With HSE06 hybrid DFT, we obtain for the (001) surface of alpha-gallium dibromide (slab thickness = 15.0 Å) a calculated band gap Eg of 4.14 eV. With HSE06 hybrid DFT, we obtain for SrCaLa2Ag2Te6 [Pm] a calculated band gap Eg of 1.42 eV. With HSE06 hybrid DFT, we obtain for the (110) surface of Cs2NaTiF6 [Fm-3m] (slab thickness = 9.3 Å) a calculated band gap Eg of 2.74 eV. Calculations on Sc3ZnC [Cmcm] with HSE06 hybrid DFT yield a calculated band gap Eg of 0.00 eV. Calculations on Cu4Ag3In3Sn2 [Cm] with HSE06 hybrid DFT yield a calculated band gap Eg of 0.00 eV. Calculations on the (110) surface of La3Pt2Cu4 [C2/m] (7.9 Å film) with r2SCAN meta-GGA yield a calculated band gap Eg of 0.00 eV. With LAK, we obtain for a freestanding sheet of MgZnSn6O8 a calculated band gap Eg of 1.08 eV. Calculations on CdZn2SeTe2 [I-4m2] with HSE06 hybrid DFT yield a calculated band gap Eg of 1.69 eV. Calculations on the (010) surface of Cd2HgTe3 [Imm2] (slab thickness = 6.9 Å) with optB86b-vdW yield a calculated band gap Eg of 1.04 eV. With HSE06 hybrid DFT, we obtain for the (110) surface of TiTa2Se4 [C2/m] (slab thickness = 13.1 Å) (remark: doubtful) a calculated band gap Eg of 0.42 eV. With HISS, we obtain for the (100) surface of Zr2AuGe2 [P4/mbm] (slab thickness = 13.6 Å) a calculated band gap Eg of 0.00 eV. Calculations on La3NiCu3 [C2/m] with DFT (PBEsol) yield a calculated band gap Eg of 0.00 eV. With HSE06 hybrid DFT, we obtain for Al2SiGeO6 [P31m] a calculated band gap Eg of 6.12 eV. With HISS, we obtain for the (010) surface of PdNiGe2 [P21/m] (slab thickness = 3.5 Å) a calculated band gap Eg of 0.00 eV. With r2SCAN+rVV10, we obtain for Ti6V6Mn2Cu [Fmmm] a calculated band gap Eg of 0.00 eV. Calculations on the (100) surface of K2PtH4 [P42/mnm] (slab thickness = 5.6 Å) with TM yield a calculated band gap Eg of 3.19 eV. With N12-SX, we obtain for the (111) surface of L12 TaRh3 [Pm-3m] (17.8 Å film) a calculated band gap Eg of 0.00 eV. Calculations on the (10-10) surface of CaMgAl [P-62m] (slab thickness = 13.5 Å) with WC yield a calculated band gap Eg of 0.00 eV. Calculations on the (11-20) surface of KRhSe2 [R-3m] (slab thickness = 3.9 Å) with DFT (PBEsol) yield a calculated band gap Eg of 0.00 eV. Calculations on the (100) surface of NaLiTe [P4/nmm] (slab thickness = 6.7 Å) with GW (G0W0@r2SCAN) yield a calculated band gap Eg of 3.76 eV. Calculations on the (001) surface of strontium zirconate [C2/c] (slab thickness = 5.5 Å) with DFT (PBEsol) yield a calculated band gap Eg of 3.37 eV. Calculations on Co2RhPd12 [C2/m] with HISS yield a calculated band gap Eg of 0.00 eV. Calculations on the (001) surface of Mn3P [Cmcm] (slab thickness = 3.4 Å) with HSE06 hybrid DFT (remark: not the ground state) yield a calculated band gap Eg of 0.00 eV. Experiment gives bulk Mn3P (I-4) a band gap of 0 eV (a metal, no gap). With LDA+SOC, we obtain for the (100) surface of Hf4Fe [I4/m] (slab thickness = 7.7 Å) a calculated band gap Eg of 0.00 eV.